| compound | symmetry | system | functional | remark | result | experiment |
|---|---|---|---|---|---|---|
| Fe-Co-Ni compound FeCoNi | P2/m, #10 | -0.8% uniaxial strain along [001] | EAM (force field) | - | strain energy per atom 0.564 meV per atom; uniaxial stress σ (positive in tension) -2.111 GPa | - |
| InGa2Al3P6 | Cm | -0.8% uniaxial strain along [001] | PBEsol | - | cell length a 12.96 Å; length of lattice vector b 3.916 Å; c lattice constant 10.97 Å; calculated density 3.428 g/cc; mean distance to the closest neighbouring atom 2.368 Å; minimum first-shell distance around P 2.340 Å | - |
| CdCoO₂ (cadmium cobalt oxide) | P-4m2, #115 | +1% uniaxial strain along [110] | PBEsol | - | total magnetic moment per atom 0.00 Bohr magnetons per atom | - |
| ScIn₂AlO₆ (scandium indium aluminum oxide) | R3, #146 | -2.4% biaxial strain in the (0001) plane | PBEsol | - | strain energy per atom 16.21 meV per atom; half-trace of the in-plane stress tensor (compression negative) -9.588 GPa | - |
| wurtzite LiCl | - | +3% shear strain between [0001] and [11-20] | PBEsol | - | softest optical mode frequency at q = 0 (negative if unstable) 72.74 cm-1; orientationally averaged electronic relative permittivity ε_r,∞ 2.540; isotropically averaged refractive index n(λ → ∞) 1.594 | unstrained LiCl (Fm-3m): refractive index 1.662 (at 589.3 nm, immersion method); unstrained LiCl (phase not stated): electronic permittivity 2.78 (4 K) |
| ordered WS₁.₂₅Se₀.₇₅ | Cm, #8 | +3% biaxial strain in the (100) plane | PBE+D3(BJ) | - | largest W–ligand distance in the first coordination shell 2.559 Å; out-of-plane strain normal to (100) -1.009 % | - |
| wurtzite SiGe | P63mc | - | PBEsol | without LO-TO splitting | highest Γ-point phonon frequency 405 cm-1 | Si0.5Ge0.5 (diamond-type random alloy, Fd-3m): highest zone-centre phonon 490 cm⁻¹ (film, 300 K, Raman scattering) |
| Hf₃Co₃Ge₂Si | P-62m, #189 | - | PBE | doubtful | highest spin moment of any atom 0.182 μB | - |
| S | P3₁21, #152 | +1.5% biaxial strain in the (0001) plane | HSE06@PBE | - | theoretical lowest direct bandgap 3.247 eV | - |
| Mg₄OSe₃ | R3m, #160 | - | PBEsol | - | atomic volume 22.3 A^3/atom | - |
| MnTe2 | P63/mmc | - | rev-vdW-DF2 | - | ΔH_f -0.10 eV atom⁻¹ | MnTe2 (Pa-3): formation enthalpy -125.6 kJ/mol |
| WSeTe | Cm, #8 | +1.6% biaxial strain in the (001) plane | rVV10 | - | CBM effective mass 0.56 m_e | - |
| ZnO | F-43m | - | WC | without LO-TO splitting | highest Γ-point phonon frequency 386 cm-1 | ZnO (P63mc): highest zone-centre phonon 551.7 cm⁻¹ (single crystal, 10 K, inelastic neutron scattering) |
| Li-Mg-Sn compound LiMg₁₄Sn | Amm2, #38 | - | PET-OMat-S (machine-learned potential) | - | ΔH_f -0.05 eV atom⁻¹ | - |
| Hf4Co7Ge6 | Im-3m | - | rev-vdW-DF2 | - | average DOS within approximately ±0.4 eV of the Fermi level 0.482 states/eV per atom | - |
| Sn₂ZrS₅Se | P3m1, #156 | on the lattice of Sn2PtS5Se | rev-vdW-DF2 | - | theoretical E_gap 0.49 eV | - |